Calculated properties

Task: estimate the r²SCAN result for ScMoB4 [Cmcm].
Answer: mean atomic volume 9 Å³ per atom

Task: estimate the r2SCAN+rVV10 result for TlCoMn3O8 [R3m] (remark: the magnetic order is undecided).
Answer: largest atom-resolved magnetic moment 2.52 Bohr magnetons and energy by which FM order is favored over the best competing order 0.0 meV per magnetic atom

Task: estimate the r2SCAN linear response, Monte Carlo result for K2RuSbO6 [R-3] (transition: Néel).
Answer: antiferromagnetic ordering temperature T_N from linear-response exchange parameters 408 K

Task: estimate the HSEsol result for RbAuSe$_2$ [Pmmm].
Answer: magnetization M 0.0 μB per atom

Q: What does AFQMC on cohesion (with the RPA's size correction) give for K2Sn(NH2)6 [R-3]?
A: The E$_{coh}$ (AFQMC) is 3.33 eV/atom and the correlation fraction of the cohesive energy (E$_{coh}$^corr/E$_{coh}$) is 39 %.

Task: estimate the r²SCAN result for BaZn2Sn2 [P4/nmm].
Answer: computed E$_{gap}$ 0.0 eV

Task: estimate the r2SCAN+D4 result for H$_2$S$_3$Cl$_3$F$_3$ [P1].
Answer: magnetization M 0.0 μB per atom

Q: What does r²SCAN give for RuBe$_2$ [P$\bar{6}$2m] (NSP calculation)?
A: The incompressibility is 209 GPa.

Task: estimate the r²SCAN result for CoTe [P6$_3$/mmc].
Answer: magnetization M 0.0 μB per atom

Q: What does r²SCAN give for Ba4Fe3TiO12 [P3m1]?
A: The formation enthalpy is -2.5 eV/atom.

Task: estimate the HSE result for RbLiS [P2$_1$3].
Answer: computed smallest direct band-gap energy E$_g$,dir 3.95 eV

Task: estimate the r²SCAN result for Gd$_8$O$_5$N$_4$H$_2$ [R3m].
Answer: computed E$_{gap}$ 1.1 eV

Q: What does r2SCAN+U give for Fe$_2$Sb$_2$O$_7$ [Fd$\bar{3}$m]?
A: The formation enthalpy is -1.5 eV/atom.

Q: What does r²SCAN give for Y$_3$Al$_3$Si$_2$B [P$\bar{6}$2m]?
A: The mean atomic volume is 18 Å³ per atom.

Task: estimate the r2SCAN+rVV10 result for TlPO4 [I-4].
Answer: computed E$_{gap}$ 1.9 eV

Q: What does PBE+D3 give for SbCl$_5$ [C2/m]?
A: The formation enthalpy is -0.8 eV/atom.

Task: estimate the a learned potential result for Ba2La2Mn4O11 [Cmmm] (pair: Ba La).
Answer: lowest two-atom swap energy from a machine-learned potential (MLIP-relaxed cells, no DFT relaxation) 1.11 eV and lowest alternative site-ordering energy with the crystal as zero, by MLIP on cells optimised with the MLIP and not DFT (smallest cells, or any cell when clearly below zero) 22 meV per atom

Q: What does r2SCAN+U+rVV10 give for NaMnO$_2$ [Cmcm]?
A: The largest atom-resolved magnetic moment is 3.32 Bohr magnetons, the μ$_{0M}$ is 0.00 T and the energy by which FM order is favored over the best competing order is -51 meV per magnetic atom.
When NaMnO2 (C2/m) is measured, the ordered moment is 2.92 μB (for Mn).

Task: estimate the the RPA on formation and cohesion (on r2SCAN's orbitals) result for Li13Sn5 [P-3m1] (remark: from white Sn).
Answer: formation energy from exact exchange plus RPA correlation (EXX+RPA) -0.45 eV/atom

Task: estimate the r²SCAN result for LaRh4In4 [P4/nmm].
Answer: magnetization M 0.0 μB per atom

Q: What does r2SCAN+rVV10 give for RbPd3As2 [C2/m]?
A: The formation enthalpy is -0.5 eV/atom.

Task: estimate the r²SCAN result for OsBe4B [R3m].
Answer: mass per unit volume 7.97 g/cc, cohesive energy per atom 5.12 eV/atom and Fermi-level density of states 0.38 per eV per atom

Q: What does GGA-PBE give for TbZr3NbGa3 [C2/m]?
A: The mass per unit volume is 7.54 g/cc, the energy relative to competing phases is 57 meV per atom and the Fermi-level density of states is 1.04 per eV per atom.

Q: What does GW (G₀W₀@r2SCAN) give for Na2O2 [P-62m] (start: r²SCAN)?
A: The computed E$_{gap}$ is 6.0 eV.